triclinic PtAl7F24 [P-1] | r2SCAN0 | atomic volume: 11 Å^3/atom
monoclinic Ca7Zn16GeSb16 [C2/m] | HSEsol | atomic volume: 25 Å^3/atom
ZrCoGa2Al3 [Cmmm] | r²SCAN | atomic volume: 16 Å^3/atom
hexagonal KSc24Te27 [P-62m] | r2SCAN+rVV10 | atomic volume: 28 Å^3/atom
hexagonal Ga2TeSe [P6_3mc] | HSE06+D3 | atomic volume: 26 Å^3/atom
Ta3SiC [Cmcm] | r²SCAN | atomic volume: 14 Å^3/atom
orthorhombic La3Bi5O8I8 [Cmm2] | r2SCAN+rVV10 | atomic volume: 25 Å^3/atom
rhombohedral KZr2TaON3 [R3m] | PBEsol | atomic volume: 13 Å^3/atom
In [Cmcm] | r2SCAN+rVV10 | atomic volume: 26 Å^3/atom [experimental value: In (I4/mmm): volume 25.49 Å³/atom (diffraction)]
Sr2NiCu [Amm2] | r²SCAN | atomic volume: 27 Å^3/atom
cubic tantalum carbide, non-spin-polarized | r²SCAN | atomic volume: 11 Å^3/atom [experimental value: TaC (Fm-3m): volume 11.04 Å³/atom (diffraction)]
alpha-hafnium nitride bromide | r²SCAN | atomic volume: 22 Å^3/atom [experimental value: volume 21.12 Å³/atom (diffraction)]
NaSbS2 [P1] | HSE06 | atomic volume: 25 Å^3/atom [experimental value: NaSbS2 (P-1): volume 23.95 Å³/atom (diffraction)]
calcium metagermanate perovskite [Pnma] | PBEsol | atomic volume: 10 Å^3/atom [experimental value: volume 10.32 Å³/atom (diffraction)]
cubic Ca4Ir6O19 [I23] | r²SCAN | atomic volume: 13 Å^3/atom
Zr3CN2 [P63/mmc] | r²SCAN | atomic volume: 12 Å^3/atom
TiNi12In2Ga13 [F-43m] | r2SCAN+rVV10 | atomic volume: 14 Å^3/atom
cubic CaV7O8 [Fm-3m] | r2SCAN+U | atomic volume: 10 Å^3/atom
trigonal Hf3CoIrCuInSb2 [P3m1] | r²SCAN | atomic volume: 20 Å^3/atom
orthorhombic ThNi2 [Cmmm], non-spin-polarized | r²SCAN | atomic volume: 18 Å^3/atom [experimental value: ThNi2 (P6/mmm): volume 17.47 Å³/atom (diffraction)]
Cu3TaTe4 [P-43m] | r2SCAN+rVV10 | atomic volume: 26 Å^3/atom
triclinic Tb6PtI10 [P-1] | r2SCAN+rVV10 | atomic volume: 37 Å^3/atom
monoclinic Th3As5S [P2_1/c] | r²SCAN | atomic volume: 24 Å^3/atom
tetragonal CsScTe2 [I4/mcm] | r²SCAN | atomic volume: 41 Å^3/atom